Calculated properties

GaB3As3P in P3m1, No. 156 | hybrid DFT (HSE06) | atomic volume 15 Å^3/atom
Ta-W-Mo compound Ta2W3Mo in Amm2, No. 38 | PET-OMat-S (machine-learned potential) | atomic volume 17 Å^3/atom
Au3SF2 in Immm, +0.8% uniaxial strain along [100] | HSE06+D3(BJ) | atomic volume 16 Å^3/atom
SrBi2O4 (strontium bismuth oxide) in R-3m, No. 166 | HSE06+D3(BJ) | atomic volume 19 Å^3/atom
Cu-Pd compound CuPd in P3m1, No. 156 | r2SCAN+SOC | atomic volume 13 Å^3/atom; vs lab value: CuPd (Pm-3m): volume = 13.34 Å³/atom (diffraction)
YGaSe2 in R-3m | hybrid DFT (HSE06) | atomic volume 27 Å^3/atom
Na2ScCl5 in P4/mmm | DFT (PBEsol) | atomic volume 29 Å^3/atom
CdZn3S2Se2 in P3m1, No. 156 | PET-OMAD-S (machine-learned potential) | atomic volume 22 Å^3/atom
Zn5S4Se in R3m, No. 160 | Stillinger-Weber (force field) | atomic volume 20 Å^3/atom
Zr3SeS5 in R3, No. 146, biaxial ε∥ = +1%, (0001) plane | r2SCAN+D3(BJ) | atomic volume 24 Å^3/atom
VNbMoP3 (vanadium niobium molybdenum phosphide) in R3, No. 146, biaxial ε∥ = +0.8%, (0001) plane | SOGGA | atomic volume 14 Å^3/atom
NbRh2 in P63/mmc | DFT (r2SCAN) | atomic volume 15 Å^3/atom